First-principles data

- HfW2Si6 [C222]: AM05 cell volume per atom 14.0 Å³ per atom
- TaWMo2S8 [P3m1]: SCAN+rVV10 E_form -1.02 eV atom⁻¹
- barium calcium tungstate [C2/m], uniaxial ε_[001] = +2%, ε_⊥ = 0: HSE06 computed electronic band gap 4.31 eV; vs observed: unstrained Ba2CaWO6 (I4/m): band gap 3.6 eV (powder, diffuse reflectance)
- BAl3P3As [Pm]: DD-RSH-CAM computed lowest direct band-gap energy E_dir 1.449 eV
- CsRb2ReO4 [I-4], (001) biaxial strain, ε_∥ = +2.4%, ε_⊥ = 0: r2SCAN strain energy per atom 6.703 meV atom⁻¹, average in-plane stress (tensile positive) 1.873 GPa
- SrMgAg5 [I-4m2], under uniaxial strain of -0.75% in the [001] direction: HSE06 DOS within ~0.2 eV of E_F 0.355 states/eV per atom, strain energy per atom 0.288 meV atom⁻¹, uniaxial stress σ (positive in tension) -0.640 GPa
- PdAl4Si [R-3m]: LDA DOS within ~0.2 eV of E_F 0.314 states/eV per atom
- ScPtP [P-6m2]: HSE06 Θ_D (elastic) 291.4 K
- KInH2F4 [I422]: DD-r2SCANH+SOC computed lowest direct band-gap energy E_dir 7.053 eV
- Mg4RhAg [P4/mmm]: AM05 (remark: doubtful: it includes the strain energy of another functional's geometry) E_form -0.25 eV atom⁻¹
- SrLaCuGa [F-43m], with the lattice vectors of CaLaCuGa: PBEsol DOS within ~0.2 eV of E_F 0.619 states/eV per atom, average v_F 4.972 10⁵ m/s, orientationally averaged unscreened plasma frequency 4.471 eV, orientation-averaged ρλ product 13.90 10⁻¹⁶ Ω m²
- lanthanum fluoride sulfide [P63/mmc]: PBEsol direction-averaged optical dielectric constant 5.866, directionally averaged long-wavelength refractive index 2.422, n_e − n_o 0.064; vs observed: LaSF (tetragonal, PbFCl type, P4/nmm): refractive index 2.06 (least principal value, immersion)
- Al2NP [Pmn21], biaxially strained by -1.5% in the (001) plane: PET-OMAD-S (machine-learned potential) strain energy per atom 5.790 meV atom⁻¹, average in-plane stress (tensile positive) -4.341 GPa
- MgCd2ZnTe4 [Pmm2]: PBEsol min. optical phonon freq. at Γ (imag. as negative) 34.54 cm^-1
- Zn6Te5Se [Cm]: HISS cell volume per atom 27.5 Å³ per atom
- Ti2VSi3 [Amm2], biaxially strained by -0.8% in the (100) plane: TPSS DOS within ~0.2 eV of E_F 0.601 states/eV per atom
- Gd3ScO [Pm-3m]: r2SCAN (remark: not the ground state) DOS within ~0.2 eV of E_F 0.824 states/eV per atom, electron spin polarization in an energy window around E_F 14.64 %, max. atomic spin moment m_s 7.254 Bohr magnetons
- KNaS [P4/nmm]: MS0 cell volume per atom 25.5 Å³ per atom
- Ti3MoSi2 [Fmm2], uniaxial ε_[010] = +2%, ε_⊥ = 0: LDA DOS within ~0.2 eV of E_F 0.764 states/eV per atom, strain energy per atom 6.220 meV atom⁻¹, uniaxial stress σ (positive in tension) 6.616 GPa
- TaV3Ga4 [Cm]: PBEsol (remark: doubtful: the cell and its end members may not have kept one structure) alloy formation enthalpy from the Cmcm parent compounds TaGa and VGa 40.48 meV atom⁻¹
- Na4SiCN4 [C2/m]: r2SCAN cell volume per atom 14.3 Å³ per atom
- Ta5Al [Cmmm]: HISS DOS within ~0.2 eV of E_F 0.785 states/eV per atom
- ordered ScSe0.5Te0.5 [C2/m]: r2SCAN cell volume per atom 22.8 Å³ per atom
- ZnHfS3 [R-3c]: vdW-DF3-opt2 directionally averaged hole effective mass (harmonic mean) 0.384 m0